Calculated properties

formula; symmetry; experimental value; method; mean atomic volume [Å³/atom]
Nb3 Se4; P63/m; volume 21.48 Å³/atom (diffraction); r2SCAN+SOC; 22.0